DFT results

PtNi3Si4 in R3, -4.5% biaxial strain in the (0001) plane | GGA-PBEsol | calculated bandgap energy 0.00 eV
IrCo2Pt in C2/m, +1% biaxial strain in the (001) plane | GGA-PBEsol | calculated bandgap energy 0.00 eV
Zn2SnGeN4 in Pc, uniaxially strained by +1% along [100] | GGA-PBEsol | calculated bandgap energy 0.72 eV
Ag3Pt in Pm-3m, +1.5% biaxial strain in the (001) plane | GGA-PBE | calculated bandgap energy 0.00 eV
MnFeNi2 in C2/m, uniaxially strained by -1% along [100] | GGA-PBEsol (remark: not the ground state) | calculated bandgap energy 0.00 eV
Fe2GeS2Se in Pc, uniaxially strained by -0.8% along [001] | GLLB-SC | calculated bandgap energy 0.58 eV
Cs2Pb2Cl3Br3 in P4mm, under 0.5 GPa | PBEsol+D3(BJ) | calculated bandgap energy 1.85 eV; vs expt.: CsPbBr1.5Cl1.5 (alloy, Pnma) at ambient pressure: band gap 2.72 eV
Zn2ZrTiO6 in C2/m | GGA-PBEsol | calculated bandgap energy 2.34 eV
lutetium scandium oxide (LuScO3) in R3m, using the InScO3 cell parameters | HSE06 | calculated bandgap energy 4.78 eV
CsScCl4 in P42/nmc, -2% biaxial strain in the (001) plane | GGA-PBE | calculated bandgap energy 4.59 eV
BaSrZr2O6 in P4/mmm, +0.75% biaxial strain parallel to (001) | GGA-PBE | calculated bandgap energy 3.15 eV
BaMo6S8 in R-3, -1.6% biaxial strain parallel to (0001) | WC | calculated bandgap energy 0.00 eV
strontium gallium tantalate (Sr2GaTaO6) in C2/m, using the Sr2InTaO6 cell parameters | GGA-PBE | calculated bandgap energy 3.40 eV
AuInSn3 in Cc, -0.5% biaxial strain parallel to (100) | GGA-PBE | calculated bandgap energy 0.00 eV
CdSnGe2O7 in C2, -0.8% biaxial strain parallel to (001) | HSE06@PBE | calculated bandgap energy 3.66 eV
NaAlTe2 in I4/mcm | LDA | calculated bandgap energy 1.17 eV